[PBE] SnPbTe2 (P4/mmm): crystallographic density Dx = 7.065 g/cm3, mean NN distance = 3.244 Å, average bond length from Sn to its 6 closest atoms = 3.244 Å, average bond length from Pb to its 6 closest atoms = 3.244 Å
[PBE] In2AlGaO6 (R3), neutral antisite Ga on the In sublattice (site 2 of 2), pure-element reservoirs, 40-atom supercell (remark: doubtful: it includes the strain energy of another functional's geometry): formation energy E_f = -0.79 eV
[MEAM (force field)] (110)-oriented face-centered cubic titanium surface, film thickness 5.7 Å: E_surf = 2.25 J/m^2; vs measured: Ti (P63/mmc): mean surface energy 1.7 J/m²
[WC] palladium ditelluride, (10-10) slab, ~11 Å thick, outermost Te replaced by S: work function = 5.27 eV
[PBE+D3(BJ)] Hg2AsI (R3m), 2D sheet, 1-layer: cleavage energy = 0.29 J/m^2
[PBEsol] Ag (Fm-3m), (111) surface, 12.0 Å film (remark: doubtful: it includes the strain energy of another functional's geometry): E_surf = 1.04 J/m^2; vs measured: Ag (Fm-3m): mean surface energy 1.14 J/m² (crystal-vapor)
[WC] (11-20)-oriented vanadium monoselenide surface (P63/mmc), film thickness 7.3 Å (remark: not the ground state; doubtful: it includes the strain energy of another functional's geometry): E_surf = 0.82 J/m^2
[HSE06@PBE] (010)-oriented GeSi5 surface (Imm2), 11.6 Å film with H-terminated surfaces: calculated lowest direct band-gap energy E_dir = 1.554 eV
[LDA] (001)-oriented KNaTe surface (Pnma), film thickness 9.2 Å (remark: doubtful: it includes the strain energy of another functional's geometry): E_surf = 0.34 J/m^2
[PBE] (110)-oriented CoNiAl2 surface (P4/mmm), film thickness 4.1 Å: density of states within about 0.2 eV of the Fermi energy = 0.808 states/eV per atom, largest atomic spin magnetic moment = 0.000 Bohr magnetons
[PBEsol] LiTiO2 (P4/mmm): volume = 8.5 Å^3/atom
[PBE] (11-20)-oriented SnGeSTe surface (R3m), film thickness 4.2 Å: electron affinity χ = 3.76 eV
[revPBE] (001)-oriented CrB-type nickel monoboride surface, film thickness 10.4 Å (remark: doubtful: it includes the strain energy of another functional's geometry): E_surf = 2.25 J/m^2
[PBEsol] Mg5S4Te (R-3m), neutral Mg vacancy (site 2 of 3), pure-element reservoirs, 30-atom supercell: formation energy E_f = 2.74 eV
[PBEsol] HfTiV2O8 (C222): crystallographic density Dx = 5.454 g/cm3, mean NN distance = 1.916 Å, lattice parameter along the a axis = 5.350 Å, unit-cell parameter b = 9.696 Å, cell parameter along the c axis = 5.356 Å, average bond length from Ti to its 6 closest atoms = 1.956 Å
[PBE] wurtzite gallium antimonide: volume = 29.9 Å^3/atom
[r2SCAN] CoNiGeSi3 (R3m): volume = 13.1 Å^3/atom
[HSE06] Ge2SiH, 2D sheet, Cl-terminated in place of the outermost H: ionisation energy = 6.27 eV
[MACE-MPA-0 (machine-learned potential)] SiGe5P6, 2D sheet: alloy formation energy referenced to the corresponding GeP and SiP sheets = -2.350 meV atom⁻¹
[LDA] In3GaP4 (P-43m), neutral H interstitial, 32-atom supercell: calculated width of the largest electronic gap close to EF = 0.556 eV, calculated HOMO-LUMO energy gap ΔEHL = 0.000 eV; vs measured: In0.75Ga0.25P (P63mc): band gap 1.6 eV (nanostructure, 10 K, photoluminescence assigned to band-to-band emission)
[r2SCAN] AlGa2B3N6 (Cm), (010) surface, 12.9 Å film (remark: doubtful: the cells may differ in a second way, such as a distortion that only some of them made, so their differences needn't come from the stated change): electron affinity χ = 2.85 eV
[r2SCAN+D3(BJ)] CdZnSSe (R3m): volume = 23.6 Å^3/atom
[HSE06@PBE] (010)-oriented Ga5AlAs6 surface (Cm), film thickness 6.1 Å: ionisation energy = 5.48 eV
[HSE06@PBE] BN (P-6m2), neutral N vacancy (site 2 of 2), 36-atom cell: calculated width of the largest electronic gap close to EF = 3.448 eV, calculated HOMO-LUMO energy gap ΔEHL = 0.808 eV, net spin magnetic moment per cell = 1 Bohr magnetons, largest atomic spin magnetic moment = 0.043 Bohr magnetons; vs measured: undoped BN (P-6m2): optical gap 6.04 eV (deep-UV cryogenic micro-photoluminescence of the exciton)